First-principles data

With r2SCAN meta-GGA, we obtain for CaAuAl intermetallic in Pnma a density of 6.88 g/cm³, an energy above competing phases of -56 meV/atom, a cohesive energy of 3.78 eV/atom and a states at Fermi level of 0.34 per eV per atom.
With r²SCAN+U, we obtain for LiFeMoO4Cl in P2_1/m a spin polarisation of a current along its best direction of 0.0 %, a largest altermagnetic splitting of 0.00 eV and a mean altermagnetic splitting of 0.000 eV.
With r2SCAN meta-GGA, we obtain for Th3SiAs2 in P4/nmm a net magnetic moment of 0.00 μB per atom.
Calculations on Li2MgPb5 intermetallic in C2/m with r2SCAN meta-GGA yield a density of 8.34 g/cm³, an energy above competing phases of 59 meV/atom, a cohesive energy of 2.50 eV/atom and a states at Fermi level of 0.34 per eV per atom.
With DD-r²SCANH with spin-orbit coupling, we obtain for CsAu3S2 (cesium gold sulfide) in P-3m1 a computed band gap of 2.88 eV.
With r²SCAN+U, we obtain for NiMnF6 (nickel manganese fluoride) in R-3 a swelling on filling with Li of 10.8 %, a mean voltage on filling with Li of 4.42 V, a mean binding energy of Li in the voids of 4.42 eV per atom, a Li atoms taken up per formula unit of 1 and an energy above rivals once filled with Li of 53 meV per atom.
Calculations on HgNO2 in P2_1/c with r²SCAN+rVV10 yield a formation energy of -0.23 eV per atom.
With r²SCAN+U+rVV10, we obtain for Rb5Fe3Cl12 in Cm a computed band gap of 1.26 eV.
Calculations on NbOBrF2 in Cm with HSE06 hybrid DFT yield a computed band gap of 2.96 eV.
Calculations on CuCo2FeS4 (copper cobalt iron sulfide) in C2 with r2SCAN meta-GGA yield a formation energy of -0.51 eV per atom.
Calculations on PtO2 (platinum oxide) in R-3m (compare: structure) with RPBE against the same structure yield an energy in RPBE above the lower structure in its try's report of -59 meV per atom.
With r2SCAN meta-GGA, we obtain for Ti13Al3H4 in Im-3m a computed band gap of 0.00 eV.
With HSE06 hybrid DFT, we obtain for K2TiO3 in Cmcm a computed band gap of 5.19 eV.
Calculations on AgFe2OCl5 in Cm with r²SCAN+U+rVV10 yield a largest atomic moment of 3.63 μB, a magnetisation of 0.00 T and a lead of parallel spins over the best other order of -174 meV per magnetic atom.
Calculations on Be2BrCl3 in P2_1 with HSE06 hybrid DFT yield a computed band gap of 7.25 eV.
With r2SCAN meta-GGA, we obtain for Cu4Mn7O16 (copper manganese oxide) in C2/m a net magnetic moment of 0.78 μB per atom.
With HSE06 hybrid DFT, we obtain for GaGeI5 in P-1 a computed band gap of 2.53 eV.
Calculations on Li2ZrV2O5 in C2/m with r2SCAN meta-GGA yield a volume of 9.6 Å³ per atom.
With r2SCAN meta-GGA, we obtain for Cs2AgSb (cesium silver antimonide) in Cmcm a density of 4.84 g/cm³, an energy above competing phases of -22 meV/atom and a cohesive energy of 2.20 eV/atom.
Calculations on BeB4 (beryllium boride) in Cmc2_1 with DFT (PBE) yield a net magnetic moment of 0.00 μB per atom.
With r²SCAN+rVV10, we obtain for Cu2S (copper sulfide) in R-3m a net magnetic moment of 0.00 μB per atom.
Calculations on CsMgP (cesium magnesium phosphide) in P4/nmm with DFT (PBE) yield a volume of 30.5 Å³ per atom.
Calculations on ThUBiN in P4/nmm with r2SCAN meta-GGA yield a volume of 24.6 Å³ per atom.
With DFT (PBE), we obtain for HfO2 (hafnium oxide) in P6_3/mmc a volume of 10.7 Å³ per atom. When HfO2 (P21/c) is measured, the volume is 11.53 Å³/atom (diffraction).